First-principles data

1. SnRhIrSc3 [No. 139]: GAM atomic volume 19.0 Å^3/atom
2. Au5Al [P4/mmm], -0.8% biaxial strain in the (001) plane: EAM (force field) (remark: doubtful: it relaxed to a cell whose proportions differ from the given one's by over 8%) atomic volume 17.3 Å^3/atom
3. CaAg6Pb2 [P4/mmm]: LDA atomic volume 20.7 Å^3/atom
4. Lu [P63/mmc], +1.5% uniaxial strain along [11-20]: r2SCAN atomic volume 29.2 Å^3/atom; vs lab value: unstrained Lu (P63/mmc): volume 29.69 Å³/atom (diffraction)
5. Ca3La6BC2Ga3 [No. 12]: r2SCAN atomic volume 27.2 Å^3/atom
6. TaTiW4 [C2/m]: EAM (force field) atomic volume 16.4 Å^3/atom
7. FeVP2O8F2 [P-1]: PET-OMat-S (machine-learned potential) atomic volume 12.4 Å^3/atom
8. Zr5TiC6 [No. 12]: PBEsol atomic volume 12.3 Å^3/atom
9. LiKCsSb [No. 11]: PET-MAD-S 1.6+D3(BJ) (machine-learned potential) atomic volume 37.6 Å^3/atom
10. MoTi3Si2 [No. 42]: PET-MAD-S 1.6 (machine-learned potential) atomic volume 15.1 Å^3/atom
11. TaNa2CsSe4 [No. 121]: r2SCAN atomic volume 33.4 Å^3/atom
12. PbPd2 [No. 194]: r2SCAN atomic volume 18.0 Å^3/atom
13. Co8MoWTa2 [No. 156]: HSE06 (remark: doubtful) atomic volume 13.0 Å^3/atom
14. InAu2Sb [No. 123]: SevenNet-l3i5 (machine-learned potential) atomic volume 24.0 Å^3/atom
15. Ti2ZnO4 [No. 63]: PET-OMat-S (machine-learned potential) atomic volume 10.2 Å^3/atom
16. Pb2Ta [No. 70], +1% uniaxial strain parallel to [010]: PBEsol atomic volume 23.7 Å^3/atom
17. Mo4Ru5Al [P4/mmm]: BEEF-vdW atomic volume 14.7 Å^3/atom
18. RbGeO [No. 139]: PBEsol atomic volume 25.7 Å^3/atom
19. CaH2 [Fm-3m], -0.5% biaxial strain in the (001) plane: r2SCAN atomic volume 13.2 Å^3/atom; vs lab value: unstrained CaH2 (Pnma): volume 12.25 Å³/atom (150 K, diffraction)
20. C14H14N4O4 [No. 2], P = 4 GPa: HSE06+D3(BJ) atomic volume 7.9 Å^3/atom; vs lab value: C14H14N4O4 (P-1) at ambient pressure: volume 9.93 Å³/atom (298 K, diffraction)
21. TaV5 [No. 189]: r2SCAN atomic volume 14.5 Å^3/atom
22. AlAu2Mn [No. 47]: MACE-MPA-0 (machine-learned potential) (remark: doubtful: it relaxed to a cell whose proportions differ from the given one's by over 8%) atomic volume 16.4 Å^3/atom
23. TaWSSe3 [P-3m1], at 2 GPa: HSE06+D3(BJ) atomic volume 18.6 Å^3/atom
24. Al2Ta [No. 181]: r2SCAN atomic volume 16.6 Å^3/atom
25. Pb2ZnPt2 [No. 164]: r2SCAN atomic volume 22.1 Å^3/atom
26. anticotunnite Mg2Si, +1.6% uniaxial strain parallel to [001]: PBEsol atomic volume 19.5 Å^3/atom; vs lab value: unstrained Mg2Si (Fm-3m): volume 21.22 Å³/atom (diffraction)
27. Ni2ZrAs2 [No. 139]: LDA atomic volume 14.3 Å^3/atom
28. Au2Cu2SnBi [Cmmm]: PBEsol atomic volume 18.7 Å^3/atom
29. CuRhMg5 [No. 123]: LDA atomic volume 18.0 Å^3/atom
30. fcc Ru, (111) biaxial strain, ε = +0.5%: PBEsol atomic volume 13.5 Å^3/atom; vs lab value: unstrained Ru (P63/mmc): volume 13.55 Å³/atom (diffraction)
31. SmKS2 [No. 166]: PBEsol atomic volume 26.3 Å^3/atom; vs lab value: volume 26.78 Å³/atom (293 K, diffraction)
32. MoSe2 [P-6m2], at 2 GPa: HSE06+D3 atomic volume 19.8 Å^3/atom